## AgLa$_{5}$S$_{8}$ (F$\bar{4}$3m, #216)
DFT (r2SCAN) results
calculated smallest direct gap: 2.534 eV

## rubidium dibromoiodide (RbIBr$_{2}$) (P6$_{3}$/mmc, #194)
DFT (r2SCAN) results
formation energy from the elements: -1.19 eV atom⁻¹

## GePtRh (F$\bar{4}$3m, #216)
hybrid DFT (HSE06) results
incompressibility: 211 GPa

## I$_{4}$Rb$_{2}$Se (I4/mmm, #139)
hybrid DFT (HSE06) results
remark: without LO-TO splitting
maximum zone-center phonon frequency (no LO-TO splitting): 139 cm^-1

## AsPSiZn (I2$_{1}$2$_{1}$2$_{1}$, #24)
hybrid DFT (HSE06) results
calculated smallest direct gap: 1.903 eV

## CoFeSb (P4/nmm, #129)
optB86b-vdW results
net magnetic moment μ: 1.28 Bohr magnetons per atom

## strontium metatantalate (SrTa$_{2}$O$_{6}$) (C2/m, #12)
r2SCAN+D3(BJ)-ATM results
formation energy from the elements: -3.26 eV atom⁻¹

## InTa$_{3}$ (P4/mmm, #123), ε$_{biax}$ = -2.4% in the (100) plane
PET-MAD-S 1.6 (machine-learned potential) results
lowest optical-branch frequency at the BZ center (negative for an imaginary mode): 103.5 cm^-1

## CdCsLiSe$_{2}$ (I$\bar{4}$m2, #119)
DD-r2SCANH results
calculated electronic band gap: 3.41 eV

## Cd$_{2}$HgS$_{6}$Zn$_{3}$ (P3m1, #156), ε$_{biax}$ = +2% in the (10$\bar{1}$0) plane
DFT (PBEsol) results
remark: without LO-TO splitting
maximum zone-center phonon frequency (no LO-TO splitting): 324 cm^-1

## ordered Mg$_{0.75}$Zn$_{0.25}$O (Pmm2, #25), ε$_{biax}$ = -1.5% in the (001) plane
PET-OMat-S (machine-learned potential) results
mean κ$_{lat}$ (T = 300 K): 25.05 W m⁻¹ K⁻¹
directionally averaged lattice thermal conductivity at 300 K without isotope scattering: 25.88 W m⁻¹ K⁻¹

## ordered LiMg$_{0.5}$Cd$_{0.5}$As (P$\bar{4}$m2, #115), lattice fixed to that of Li$_{2}$MgCdP$_{2}$
DFT (PBEsol) results
calculated electronic band gap: 1.04 eV

## Cl$_{2}$FrK (R$\bar{3}$m, #166)
DFT (PBEsol) results
remark: doubtful
hole effective mass (harmonic mean over directions): 1.476 m₀

## LaO$_{2}$Rb (R$\bar{3}$m, #166)
PET-OMAD-S (machine-learned potential) results
average volume per atom: 19.2 A^3/atom
measured: volume = 19.82 Å³/atom (diffraction)

## sulphur (S) (C2/m, #12)
HSE06+D3(BJ) results
calculated smallest direct gap: 1.903 eV

## ordered Zn$_{2}$Sn$_{0.25}$Ge$_{0.75}$O$_{4}$ (Cm, #8)
DFT (r2SCAN) results
formation energy from the elements: -1.67 eV atom⁻¹

## Hg2Zn3S4Se (R3m)
TPSSh results
calculated smallest direct gap: 0.497 eV

## Al5Ga (Cmmm)
MACE-MPA-0 (machine-learned potential) results
average volume per atom: 16.6 A^3/atom

## HfZrMoCu (F-43m)
optB88-vdW results
D(E) averaged from about 0.2 eV below to about 0.2 eV above E$_{F}$: 0.706 states/eV per atom
average Fermi velocity: 4.219 10⁵ m/s

## Cd$_{3}$GeN (Pm$\bar{3}$m, #221)
TM results
D(E) averaged from about 0.2 eV below to about 0.2 eV above E$_{F}$: 0.488 states/eV per atom

## ordered LuTa$_{0.5}$Nb$_{0.5}$Se$_{4}$ (P2, #3)
PBEsol+DMFT results
largest persistent d-electron local moment in the paramagnet: 0.043 μB
max. instantaneous d moment: 1.659 μB

## monoclinic gallium sesquisulfide, ε_[010] = -0.5%, uniaxial
DFT (PBEsol) results
lowest optical-branch frequency at the BZ center (negative for an imaginary mode): 67.58 cm^-1

## Cs2ScLuS4 (P-3m1)
DFT (LDA) results
average electron effective mass: 0.57 m₀

## Ge$_{5}$Pb (P$\bar{4}$m2, #115)
DFT (PBEsol) results
average volume per atom: 25.7 A^3/atom

## B$_{2}$GaP$_{3}$ (P3m1, #156)
DFT (PBEsol) results
incompressibility: 123 GPa

## barium zincate (BaZnO$_{2}$) (Cmcm, #63), +2% (010) biaxial strain, out-of-plane dimension fixed
DFT (PBEsol) results
lowest optical-branch frequency at the BZ center (negative for an imaginary mode): 65.98 cm^-1
average high-frequency dielectric constant: 4.586
polarization-averaged long-wavelength refractive index: 2.141

## SnSi3 (Imm2), -0.8% uniaxial strain along [001]
GFN1-xTB (tight binding) results
ΔE vs. the undeformed cell: 0.460 meV atom⁻¹
stress along the uniaxial loading direction (positive for tension): -0.770 GPa

## RhSn$_{2}$ (Fm$\bar{3}$m, #225), ε$_{biax}$ = +1% in the (001) plane
hybrid DFT (HSE06) results
lowest optical-branch frequency at the BZ center (negative for an imaginary mode): 135.9 cm^-1

## wakefieldite (yttrium orthovanadate)
PET-OMAD-S (machine-learned potential) results
G$_{VRH}$: 49.50 GPa
modulus of elasticity (Hill average): 132.1 GPa
c$_{11}$: 238.7 GPa
c$_{12}$: 49.75 GPa
c$_{13}$: 83.82 GPa
c$_{33}$: 306.4 GPa
measured: Young's modulus = 133 GPa, C11 = 244.5 GPa (zircon, 300 K, ultrasonic), C12 = 48.9 GPa, C13 = 81.2 GPa, C33 = 313.7 GPa (zircon, 300 K, ultrasonic)

## Ba$_{2}$O$_{6}$SbTl (I4/m, #87), under 12 GPa
hybrid DFT (HSE06) results
remark: without LO-TO splitting
maximum zone-center phonon frequency (no LO-TO splitting): 813 cm^-1

## RuSc$_{5}$ (C2/m, #12)
PET-MAD-S 1.6 (machine-learned potential) results
G$_{VRH}$: 37.26 GPa
modulus of elasticity (Hill average): 93.52 GPa
Poisson's ratio (Voigt–Reuss–Hill average): 0.255
speed of sound (longitudinal, polycrystalline): 5.273 km s⁻¹
shear sound speed (polycrystalline): 3.025 km s⁻¹
Debye temperature Θ$_{D}$ from the average sound velocity: 356.2 K

## BBr$_{2}$O$_{3}$RbZn$_{2}$ (R32, #155)
DFT (LDA) results
formation energy from the elements: -1.97 eV atom⁻¹